Calculated properties

1. CoNi3Al3 [Imm2]: MACE-MPA-0 (machine-learned potential) Hill shear modulus 58.70 GPa, aggregate Young's modulus Y (VRH) 156.1 GPa, Poisson's ratio from the Hill-averaged bulk and shear moduli 0.329, longitudinal wave velocity of the polycrystalline aggregate 6.117 km/s, v_t (polycrystal) 3.085 km/s, Θ_D (elastic) 447.9 K
2. BaAuAl2Ge(1 0 0) surface [I4mm, #107], 11.1 Å thin film: r²SCAN+SOC surface energy 0.9 J m-2
3. Ag9Zn2Al [P4/mmm, #123], neutral missing Ag atom (v_Ag) (site 3 of 4), 24-atom supercell: DFT (r2SCAN) density of states within about 0.4 eV of the Fermi energy 0.282 states/eV per atom
4. Mg3HfTi2N6 [C2/m, #12]: HSE12 orientationally averaged effective hole mass (harmonic average) 0.423 m_e
5. ScIrCoIn [F-43m, #216], neutral In on the Sc site (In_Sc), 32-atom supercell: hybrid DFT (HSE06) density of states within about 0.4 eV of the Fermi energy 0.277 states/eV per atom
6. Rb2Se5(0 1 0) surface [C2/m, #12], 17.0 Å thin film: MGGAC theoretical lowest direct band-gap energy E_dir 1.439 eV
7. Pb5SnSe4S2 [P2/m, #10]: hybrid DFT (HSE06) V/N 28 Å³ per atom
8. NbRu3Ni2Al4 [Amm2], (010) surface, 4.2 Å film: DFT (r2SCAN) E_vac − E_F 4.8 eV
9. Ca2IrB [R3m, #160], neutral missing B atom (v_B), 28-atom cell, chemical potentials of the pure elements: PET-MAD-S 1.6 (machine-learned potential) E_form 1.2 eV
10. YAu [Cmcm], (100) surface, 7.4 Å film: TM E_vac − E_F 3.4 eV
11. alpha-silicon nitride, Si-site Ag (Ag_Si) (site 1 of 2), 1 of 24 replaced: OFR2 theoretical maximum gap around the Fermi energy 3.341 eV, theoretical HOMO-LUMO gap 0.372 eV [observed: undoped Si3N4 (P31c): optical gap 5.6 eV (powder, diffuse reflectance edge)]
12. AuCu2Zn(1 1 0) surface [Pmmm, #47], 17.4 Å thin film: DFT (PBEsol) surface energy 1.2 J m-2
13. Mg2TiIr5B2 [P4/mbm], Nb substituting for Ti, 1 in 4: r²SCAN+SOC density of states within about 0.4 eV of the Fermi energy 0.190 states/eV per atom
14. In3AlN4 [P3m1], Pb substituting for In (site 1 of 6), 1 in 18: DFT (r2SCAN) a-axis length 3.442 Å, c lattice constant 22.45 Å, average of the 4 shortest interatomic distances from the doping site 2.208 Å, per-atom volume change ΔV/V_0 0.853 %
15. ordered InP0.6As0.4(11-20) surface [R-3m, #166], 3.9 Å thin film: r²SCAN+D4 (remark: doubtful: it includes the strain energy of another functional's geometry) surface energy 0.6 J m-2
16. LiSrBi [P4/nmm, #129], Li-site Cd (Cd_Li), 1 of 8 replaced: hybrid DFT (HSE06) (remark: doubtful: it includes the strain energy of another functional's geometry) energy of substitution 1.5 eV
17. Bi3SbS3Te3 [Cm, #8], neutral missing S atom (v_S) (next to 3 Sb), 30-atom cell, chemical potentials of the pure elements: HSE06+D3(BJ) (remark: doubtful: it includes the strain energy of another functional's geometry) E_form 1.6 eV
18. HoFe2B2 [I4/mmm, #139]: MACE-MPA-0 (machine-learned potential) V/N 12 Å³ per atom
19. ordered Sr3Hg2Sn1.5Ge0.5 [C2, #5]: DFT (PBEsol) density of states within about 0.4 eV of the Fermi energy 0.559 states/eV per atom, energy of mixing ΔE_mix (reference states: Sr3Hg2Sn2 and Sr3Hg2Ge2, both in space group Immm) 5.858 meV atom⁻¹
20. TaPd8 [I4/mmm]: DFT (PBEsol) bulk modulus K 216 GPa
21. LaAu3Ge [Cm], (010) surface, 6.5 Å film: DFT (PBEsol) E_vac − E_F 3.7 eV
22. InSbSe3 [Cmc2_1, #36], two-dimensional structure, thickness of 2 layers: r²SCAN+D3(BJ) electron affinity 4.8 eV
23. ordered Mg2Sn0.5Si0.5O4 [P3m1, #156], neutral interstitial Li atom (Li_i), 42-atom supercell: DFT (r2SCAN) maximum displacement of a host atom from its unrelaxed position 0.211 Å
24. Ti12NiAl3 [P4/mmm, #123], neutral missing Ti atom (v_Ti) (site 4 of 5), 32-atom cell, chemical potentials of the pure elements: hybrid DFT (HSE06) (remark: doubtful: it includes the strain energy of another functional's geometry) E_form 1.5 eV
25. InGa5Te3Se3 [Cm], sheet, 2 layers: HISS (remark: doubtful) electron affinity 3.3 eV
26. Pt2PdCu3 [P4/mmm, #123], neutral missing Cu atom (v_Cu) (next to 4 Cu, 4 Pd and 4 Pt), 54-atom supercell: hybrid DFT (HSE06) density of states within about 0.4 eV of the Fermi energy 0.482 states/eV per atom
27. Ti4C3Bi [R-3m], (11-20) surface, 7.9 Å film: MACE-MPA-0 (machine-learned potential) surface energy 2.2 J m-2
28. BaScAgS2Se [Cmcm, #63], Ag-site Cd (Cd_Ag), 1 of 6 replaced: DFT (PBEsol) theoretical maximum gap around the Fermi energy 1.061 eV, theoretical HOMO-LUMO gap 0.000 eV
29. TlCu3Se2 [C2/m, #12]: DFT (PBEsol) V/N 19 Å³ per atom
30. ordered Ga2.5Al0.5NP2 [Cm, #8], neutral P on the Ga site (P_Ga) (site 5 of 5), 36-atom cell, chemical potentials of the pure elements: DFT (r2SCAN) E_form 2.4 eV
31. CuV2F12 [P-1]: BEEF-vdW magnetic moment per atom 0.1 Bohr magnetons per atom
32. KLi2AcBi2(11-20) surface [P-3m1, #164], 4.9 Å thin film: DFT (PBEsol) surface energy 0.5 J m-2